DFT results

With r²SCAN+D3(BJ), we obtain for Al2PAs (P3m1) (+1.2% biaxial strain in the (0001) plane) a theoretical smallest direct gap of 2.310 eV.

Calculations on cubic BaTiO3 (Pm-3m) (at 4 GPa) with GW (G₀W₀@PBE) yield a theoretical smallest direct gap of 3.139 eV. Measurements on BaTiO3 (Pm-3m) at ambient pressure find a band gap of 3.41 eV (thermal gap from high-temperature equilibrium conductivity (above 600 C), conductivity minimum vs PO2).

Calculations on tetragonal In1 N4 Sc1 Y2 (No. 139) ((110) biaxial strain, ε = +2%) with PBE0 yield a theoretical smallest direct gap of 1.651 eV.

Calculations on trigonal Al1 B1 N2 (No. 156) (at 10 gigapascals) with GW (G₀W₀@PBE) yield a theoretical smallest direct gap of 6.601 eV.

With DFT (LDA), we obtain for trigonal ordered MoSe0.5Te1.5 (No. 156) a theoretical smallest direct gap of 0.903 eV.

With DFT (PBE), we obtain for cubic ordered Cd0.75Hg0.25Te (No. 215) a theoretical smallest direct gap of 0.424 eV. In the lab, Cd0.75Hg0.25Te (alloy, F-43m) shows an optical gap of 1.15 eV (film, electrodeposited as x = 0.72, annealed at 300 C with Hg loss, optical absorption).

Calculations on orthorhombic K2 Te3 (No. 62) with DFT (PBEsol) yield a theoretical smallest direct gap of 0.764 eV.

With hybrid DFT (HSE06), we obtain for tetragonal Cl4 K2 Pd1 (No. 123) ((100) biaxial strain, ε = +2.4%) a theoretical smallest direct gap of 2.903 eV. Experimentally, unstrained Cl4 K2 Pd1 (P4/mmm) has an optical gap of 1.83 eV (single crystal, 8 K, optical absorption).

With HSE03, we obtain for La3Si2N3O4 (Immm) a theoretical smallest direct gap of 2.375 eV.

With revPBE, we obtain for rhombohedral ordered CdSe0.5Te0.5 (No. 160) a theoretical smallest direct gap of 0.371 eV.

With HSE03, we obtain for rhombohedral Pb6 S7 Sn1 (No. 148) a theoretical smallest direct gap of 0.368 eV.

Calculations on orthorhombic Al1 Nb1 O4 (No. 60) with PBE0 yield a theoretical smallest direct gap of 5.106 eV.

Calculations on HfWO5 (Pm) (at 5 GPa) with SCAN yield a theoretical smallest direct gap of 1.912 eV.

With PBE0, we obtain for GaAlN2 (P3m1) (+1% uniaxial strain along [0001]) a theoretical smallest direct gap of 4.841 eV.

Calculations on rhombohedral Al1 Ga2 In1 Sb4 (No. 160) (uniaxially strained by +3% along [0001]) with r²SCAN+rVV10 (remark: doubtful: the gap is so narrow that the bands may be crossed or inverted) yield a theoretical smallest direct gap of 0.036 eV.

With DFT (PBE), we obtain for a sheet of I4 Nb1 S2 Se2 Ta1 (uniaxially strained in-plane by +3%, normal to a shortest lattice vector, remaining dimensions unchanged) a theoretical smallest direct gap of 1.468 eV.

Calculations on rhombohedral Ge1 Mg1 O6 Ti2 (No. 146) with DFT (r2SCAN) yield a theoretical smallest direct gap of 2.229 eV.

Calculations on orthorhombic Ge1 O6 Si2 (No. 21) with GW (G₀W₀@PBE) yield a theoretical smallest direct gap of 7.918 eV.

Calculations on smithsonite (ZnCO3) (R-3c) with DFT (PBEsol) yield a theoretical smallest direct gap of 4.539 eV.

With DFT (r2SCAN), we obtain for tetragonal Cs2 F4 Hg1 (No. 139) a theoretical smallest direct gap of 3.874 eV.

With GW (G₀W₀@PBE), we obtain for cubic ordered Sn0.25Si0.75C (No. 215) (uniaxially strained by -3.6% along [111]) a theoretical smallest direct gap of 2.298 eV.

Calculations on hexagonal C1 O4 Ti1 (No. 186) with SCAN yield a theoretical smallest direct gap of 3.985 eV.

Calculations on orthorhombic As1 P1 Sn1 Zn1 (No. 24) ((001) biaxial strain, ε = +1%) with HSE06@PBE yield a theoretical smallest direct gap of 0.790 eV.

Calculations on alpha-KBH4 (No. 216) (uniaxially strained by +2% along [110]) with HSE06@PBE yield a theoretical smallest direct gap of 7.653 eV.